monoclinic tungstia [P2_1/c], uniaxially strained by +3% along [010] by r2SCAN0+SOC => average volume per atom 13.5 Å³/atom [measured: unstrained WO3 (P21/c): volume = 13.24 Å³/atom (diffraction)]
SnSiGe2 [P-4m2], at 0.5 GPa by PBEsol => average volume per atom 24.4 Å³/atom
tetragonal ScTiZr6Cu4 [I4mm], biaxial ε_∥ = +1.2%, (001) plane by HSE06 => average volume per atom 19.1 Å³/atom
orthorhombic SrYPt2Zn [F222] by AM05 => average volume per atom 22.3 Å³/atom
trigonal PdTeSe [P3m1] by r2SCAN => average volume per atom 22.5 Å³/atom
Ti4Zn [I4/mmm], +2.4% biaxial strain in the (100) plane by HSEsol => average volume per atom 16.8 Å³/atom
tetragonal CuIn2AsSe2 [I-4m2], biaxial ε_∥ = -1.5%, (001) plane by MACE-MPA-0 (machine-learned potential) => average volume per atom 26.6 Å³/atom
tetragonal YMgPd6 [P4/mmm] by PBEsol => average volume per atom 15.8 Å³/atom
cubic NiIr3 [Pm-3m] by LDA => average volume per atom 13.2 Å³/atom
rhombohedral Zr2Ir3Cd2 [R-3m], uniaxially strained by +1.2% along [1-100] by r2SCAN => average volume per atom 18.9 Å³/atom
rhombohedral CoIr3Sb4Te4 [R3], biaxial ε_∥ = +2.4%, (0001) plane by r2SCAN => average volume per atom 22.6 Å³/atom
LaMoN3 [Ama2] by HSE06 => average volume per atom 16.1 Å³/atom
tetragonal TiNiPd2 [P4/mmm] by PET-OMat-S (machine-learned potential) => average volume per atom 14.0 Å³/atom
ZrNi2Si2 [I4/mmm], +1.2% biaxial strain in the (001) plane by PBEsol => average volume per atom 13.6 Å³/atom [measured: unstrained ZrNi2Si2 (I4/mmm): volume = 13.61 Å³/atom (diffraction)]
Mg2Pd2Al [Immm] by LDA => average volume per atom 16.7 Å³/atom
hexagonal SrAg5 [P6/mmm], biaxial ε_∥ = -1.5%, (11-20) plane by r2SCAN => average volume per atom 21.4 Å³/atom [measured: unstrained SrAg5 (P6/mmm): volume = 21.47 Å³/atom (diffraction)]